Ni<sub>3</sub>Ba<sub>2</sub>S<sub>5</sub> (Cmmm) | r2SCAN | average volume per atom 24 A^3/atom
ordered Hf<sub>0.5</sub>Zr<sub>0.5</sub>N (P-3m1) | SevenNet-0 (machine-learned potential) | average volume per atom 12 A^3/atom
SiSn (Pmma), +2.4% biaxial strain in the (001) plane | HSE06 | average volume per atom 28 A^3/atom
NiBa (P6<sub>3</sub>/mmc) | MACE-MPA-0 (machine-learned potential) | average volume per atom 29 A^3/atom
SnIn (P4/mmm), -1% uniaxial strain parallel to [100] | r2SCAN (remark: doubtful: the k-mesh, or the interpolation on it, may be too coarse) | average volume per atom 27 A^3/atom
GaZnZr<sub>2</sub> (P4/mmm) | PBEsol | average volume per atom 18 A^3/atom
3C-SiC, biaxial ε<sub>∥</sub> = +3%, (111) plane | GAM | average volume per atom 11 A^3/atom [experiment: unstrained SiC (F-43m): volume 10.35 Å³/atom (diffraction)]
GaBP<sub>2</sub> (R3m), biaxial ε<sub>∥</sub> = +2%, (0001) plane | LDA | average volume per atom 16 A^3/atom
loellingite FeAs<sub>2</sub> | PBEsol | average volume per atom 15 A^3/atom [experiment: volume 15.24 Å³/atom (diffraction)]
In<sub>4</sub>NAs<sub>3</sub> (P3m1) | r2SCAN | average volume per atom 25 A^3/atom
Pd5Cu (P4/mmm) | MACE-MPA-0 (machine-learned potential) | average volume per atom 15 A^3/atom
W, +0.75% uniaxial strain parallel to [110] | PBEsol | average volume per atom 16 A^3/atom [experiment: unstrained W (Im-3m): volume 15.85 Å³/atom (298 K, diffraction)]
Ca<sub>3</sub>PIBr<sub>2</sub> (P4/mmm) | PBEsol | average volume per atom 29 A^3/atom
Cs2PtF4Cl2 (I4/mmm), +1% uniaxial strain along [001] | r2SCAN | average volume per atom 23 A^3/atom
Ag<sub>2</sub>SrGe<sub>2</sub> (I4/mmm) | SG4 | average volume per atom 21 A^3/atom [experiment: volume 21.49 Å³/atom (diffraction)]
fluorite ThO<sub>2</sub>, -1.5% uniaxial strain parallel to [111] | MS0 | average volume per atom 14 A^3/atom [experiment: unstrained ThO2 (Fm-3m): volume 14.57 Å³/atom (diffraction)]